Crystal	Space group	System	Method	Remark	Result	measured
hexagonal CaAgAs	P63/mmc	-	DFT (PBE)	-	volume 23.1 Å³ per atom	CaAgAs (P-62m): volume 21.32 Å³/atom (diffraction)
rhombohedral LiSbO2	R-3m	-	DFT (PBE)	-	hole mass (harmonic mean over directions) 1.179 m_e; elastic constant C11 143.9 GPa; elastic constant C12 69.81 GPa; elastic constant C13 38.97 GPa; elastic constant C33 109.1 GPa	-
Mo2SeTe3	-	atomically thin sheet	DFT (PBE)	-	theoretical smallest direct gap 1.141 eV	-
alpha-NaS	P-62m	(0001)-plane biaxial strain: +2.4%, cell clamped out of plane	PBE+D3(BJ)	-	hole mass (harmonic mean over directions) 1.107 m_e	-
half-Heusler ZrNiSn	F-43m	(001) plane strained biaxially by +1%	GW (G0W0 from PBE)	-	theoretical smallest direct gap 1.600 eV	unstrained ZrNiSn (half-Heusler, F-43m): smallest direct gap 1.0 eV (single crystal, optical reflectivity with Kramers-Kronig analysis)
Ag4CuNiSn2	Pm	-3.6% biaxial strain in the (010) plane, other dimensions held	PET-OMat-S (machine-learned potential)	-	energy relative to the unstrained cell 27.91 meV/atom; mean in-plane stress, positive in tension -7.991 GPa	-
trigonal VSbCl	P3m1	-	PBE+D3(BJ)	not the ground state	magnetic moment 0.37 μB per atom	-
orthorhombic Pb3SnS2Se2	Pmmm	uniaxial strain ε = -2% along [100]	PET-OMAD-S (machine-learned potential)	-	energy relative to the unstrained cell 1.334 meV/atom; uniaxial stress, positive in tension -0.792 GPa	-